DFT results

When BaPd(IO3)4 [P1] (on the r2SCAN structure) is calculated with LAK, the theoretical band gap is 2.53 eV. In experiments on it, the band gap is 1.97 eV (UV-vis diffuse reflectance).